DFT results

formula	space group	system	experiment	functional	remark	result
MgCNi3	Pm-3m	-	plasma energy 2.11 eV (polycrystal, 300 K, Drude-Lorentz fit to infrared conductivity)	r²SCAN+rVV10	-	density of states within about 0.2 eV of the Fermi energy 0.844 states/eV per atom; Drude plasma energy ħω_p averaged over directions 3.467 eV; bulk resistivity × MFP, directional mean 10.91 10⁻¹⁶ Ω m²
cubic BAs	-	uniaxial strain ∥ [110]: -2.25%	-	r2SCAN	-	strain energy 7.375 meV atom⁻¹; uniaxial stress σ (positive in tension) -7.728 GPa
Ca2N	R-3m	-0.75% biaxial strain in the (0001) plane	-	revPBE	-	(ρλ)_ab 22.26 10⁻¹⁶ Ω m²; ρλ figure of merit for c-axis transport 298.6 10⁻¹⁶ Ω m²; strain energy 1.104 meV atom⁻¹; avg. in-plane stress (+ = tension) -0.998 GPa
hexagonal Zn5La	P6/mmm	-	a = 5.416, c = 4.217 Å (D2d)	PBEsol	-	lattice parameter a 5.358 Å; length of lattice vector c 4.199 Å; ρ 7.411 g/cm³; ⟨dNN⟩ 2.688 Å
cubic K2Pt	Fm-3m	-	-	PBEsol	-	ρ 4.327 g/cm³; ⟨dNN⟩ 3.241 Å; lattice parameter a 7.486 Å; mean distance between the potassium site and the 4 closest atoms 3.241 Å
rhombohedral AlBAs2	R3m	-	-	PBEsol on HSE06 bands with spin–orbit coupling	-	μn (directional avg., T = 300 K) 385.3 cm2/V·s; basal-plane electron mobility at room temperature 353.1 cm2/V·s; c-axis electron mobility μn (300 K) 449.7 cm2/V·s
monoclinic Mg3SbAs	C2/m	-	-	PBEsol	-	ρ 3.807 g/cm³; ⟨dNN⟩ 2.717 Å; lattice parameter a 15.74 Å; lattice constant b 4.446 Å; length of lattice vector c 7.609 Å; β (conventional cell) 117.9 °
rock-salt ScN	Fm-3m	+2.4% uniaxial strain along [110]	unstrained ScN (cubic, Fm-3m): density 4.21 g/cm³ (theoretical (fully dense) density)	PBEsol	-	ρ 4.331 g/cm³; ⟨dNN⟩ 2.221 Å; shortest bond length from N to its first coordination sphere 2.221 Å; maximum first-shell bond length around nitrogen 2.256 Å; average transverse strain -0.434 %
γ-VH2	Fm-3m	-1.5% biaxial strain in the (001) plane, other dimensions held	-	PBEsol	-	intrinsic resistivity at 300 K 11.1 μΩ-cm
cubic AlAs	-	uniaxial strain ∥ [001]: +4.5%	unstrained AlAs (F-43m): band gap 2.16 eV (approximate)	LDA	-	calculated band gap 1.35 eV
tetragonal InCuNi	I4mm	-	-	MACE-MPA-0 (machine-learned potential)	-	ΔEf -0.01 eV/atom
tetragonal NbTi2CN2	I4mm	-	-	SevenNet-l3i5 (machine-learned potential)	-	average volume per atom 10.3 Å^3/atom
zinc-blende AlP	F-43m	-	thermal conductivity 0.9 W/(cm K), or 90 W/(m K) (300 K)	PET-OMat-S+D3(BJ) (machine-learned potential)	-	direction-averaged lattice contribution to the thermal conductivity at room temperature 95.70 W/m-K; average κL at room temperature (isotopically pure) 95.70 W/m-K
alpha-Ti	P6_3/mmc	-	volume 17.64 Å³/atom (diffraction)	EAM (force field)	-	average volume per atom 17.9 Å^3/atom
cubic PbSc3S4	Pm-3m	-	-	LDA	-	bulk modulus 97 GPa
hexagonal InLaGe	P6_3/mmc	-	-	PBE	-	ΔEf -0.55 eV/atom
rhombohedral TaTiGe2	R-3m	-	-	r2SCAN	-	minimum optical phonon frequency ω_min at the Γ point (imaginary modes negative) 138.0 cm-1
cubic Pt	Fm-3m	uniaxial strain ∥ [110]: +3%	unstrained Pt (Fm-3m): resistivity 9.8 μΩ cm (293 K, conductivity)	r2SCAN	-	intrinsic resistivity at 300 K 10.4 μΩ-cm
hexagonal WSi2	P6422	-	WSi2 (I4/mmm): volume 13.48 Å³/atom (diffraction)	PET-OMAD-S (machine-learned potential)	-	average volume per atom 13.3 Å^3/atom
cubic Li3Sb	-	biaxial ε∥ = -0.8%, (001) plane	-	PBEsol	-	electron effective mass 0.37 m_e
tetragonal YScN2	P4/nmm	-	-	rVV10	doubtful: it includes the strain energy of another functional's geometry	ΔEf -1.89 eV/atom
half-Heusler PdScSb	F-43m	external pressure of 1.5 GPa	-	PET-OMAD-S (machine-learned potential)	-	average volume per atom 20.5 Å^3/atom
tetragonal ordered AlP0.75As0.25	P-4m2	-	-	GFN1-xTB (tight binding)	-	bulk modulus 70 GPa
hexagonal NiS	-	uniaxial strain ∥ [1-100]: -0.8%	unstrained NiS (P63/mmc): volume 13.71 Å³/atom (300 K, diffraction)	PBEsol	-	average volume per atom 12.7 Å^3/atom
cubic Bi3La4Sb	Pm-3m	-	-	PBEsol	-	transverse elastic wave velocity in the polycrystal 1.927 km/s; θD from the mean sound velocity 195.7 K
zinc-blende CdTe	F-43m	biaxial ε∥ = -1%, (110) plane	unstrained CdTe (sphalerite, F-43m): band gap 1.5 eV (at Γ)	GW (G₀W₀@PBEsol)	-	calculated lowest direct band-gap energy E_dir 1.313 eV
trigonal ordered In0.5Ga0.5P	P3m1	uniaxial strain ∥ [0001]: +2.4%	unstrained In0.5Ga0.5P (alloy, F-43m): band gap 1.9 eV (298 K, direct, random alloy (disordered Ga/In))	PW91	-	calculated lowest direct band-gap energy E_dir 0.341 eV
rhombohedral ordered Ga0.5Al0.5N	R3m	-	-	rev-vdW-DF2	-	harmonic mean of the directional hole effective masses 0.504 m_e
Heusler InNi2Mg	-	-	-	PET-OMAD-S (machine-learned potential)	-	average volume per atom 14.2 Å^3/atom
trigonal AlCuPt2	P3m1	-	-	PET-OMat-S (machine-learned potential)	-	ΔEf -0.33 eV/atom
trigonal ordered Sc0.5Al0.5N	P3m1	biaxial ε∥ = +1.6%, (0001) plane	-	PBEsol	-	average volume per atom 12.2 Å^3/atom
γ-MoC	P-6m2	at 20 GPa	-	PBEsol	-	density of states within about 0.2 eV of the Fermi energy 0.199 states/eV per atom; average Fermi velocity 6.018 10⁵ m/s; Drude plasma energy ħω_p averaged over directions 4.499 eV; intraband plasma frequency ωp (E ∥ ab) 4.656 eV; Drude plasma frequency for light polarized along c 4.168 eV; bulk resistivity × MFP, directional mean 15.58 10⁻¹⁶ Ω m²